DFT results

We ran SevenNet-l3i5 (machine-learned potential) on Fe3CoPtNi (P4mm, no. 99) and found that its min. optical phonon freq. at Γ (imag. as negative) is 101.0 cm^-1.
Experimentally, GeTe (R3m) has a bulk modulus of 35 GPa (synchrotron powder XRD in a diamond anvil cell). When alpha-GeTe (R3m) is calculated with LDA, the bulk modulus is 49 GPa.